Within r²SCAN, a N atom occupying a S lattice site (next to 1 Hg and 3 Mg) in ordered Mg$_{0.5}$Hg$_{0.5}$S (space group R3m, No. 160) (under +1.5% of biaxial strain in the (0001) plane ({111} on the underlying cubic axes), 25% N) (remark: doubtful: differences from other cells or methods may come from unequal k-meshes, smearings or other settings) is found to have a largest spin moment on one atom of 0.615 μB.
CrBO3 (space group R-3c) was studied in LDA+U, where its largest spin moment on one atom equals 2.888 μB.
A neutral P-site vacancy (next to 1 Al and 3 In) in ordered In$_{0.8}$Al$_{0.2}$P$_{0.6}$As$_{0.4}$ (space group Cm, No. 8) (30-atom cell) was studied in r2SCANh+D4, where its largest spin moment on one atom equals 0.089 μB.
Within GGA-PBEsol, spherocobaltite (CoCO$_3$) (remark: not the ground state) is found to have a largest spin moment on one atom of 2.584 μB.
Within GGA-PBE, a (110)-oriented surface of tetrataenite (NiFe) (10.7 Å film) is found to have a largest spin moment on one atom of 2.975 μB.
A sheet of GeCrTe3 (space group R-3) (2 layers) was studied in PBE+rVV10L+U, where its largest spin moment on one atom equals 3.593 μB.
Within GGA-PBE, Al1 Cr4 Cu1 S8 (space group F-43m, No. 216) is found to have a largest spin moment on one atom of 2.729 μB. In the lab, it shows an ordered moment of 2.2 μB (for Cr, 2 K, powder neutron diffraction).
Within GGA-PBEsol, a neutral Ga antisite on the Te site (next to 3 Ga) in a sheet of ordered Ga$_{0.5}$Al$_{0.5}$Te (under -0.8% of biaxial strain in its plane, 36-atom cell) is found to have a largest spin moment on one atom of 0.105 μB.
Ca substituting for Sc in ScAgP2S6 (space group P-31c) (1 in 4) was studied in GGA-PBEsol, where its largest spin moment on one atom equals 0.148 μB.
Within HSEsol, a 2D slab of Cl6 Fe1 Sc1 (space group R3, No. 146) (2 layers) is found to have a largest spin moment on one atom of 4.091 μB.
Within GGA-PBEsol, a Zn atom occupying an Al lattice site (site 2 of 2) in ordered In$_{0.5}$Ga$_{0.5}$AlO$_3$ (space group Cm, No. 8) (1 in 6) is found to have a largest spin moment on one atom of 0.152 μB.
Within GGA-PBE, Fe1 Ge2 O6 Ta1 (space group Fm-3m, No. 225) is found to have a largest spin moment on one atom of 0.904 μB.
Within DFT-LDA, the neutral H interstitial in B1 BaTe (32-atom cell) (remark: doubtful) is found to have a largest spin moment on one atom of 0.313 μB.
Within GGA-PBE, a neutral Al-site vacancy (site 3 of 3) in ordered Ga$_{0.5}$Al$_{0.5}$Sb (space group P3m1, No. 156) (36-atom cell) is found to have a largest spin moment on one atom of 0.093 μB.
A neutral Si-site vacancy (site 1 of 2) in kyanite (Al$_2$SiO$_5$) (32-atom cell) was studied in r²SCAN (remark: doubtful), where its largest spin moment on one atom equals 0.740 μB.
A 2D slab of Cl3 Ti1 was studied in GGA-PBE, where its largest spin moment on one atom equals 0.847 μB.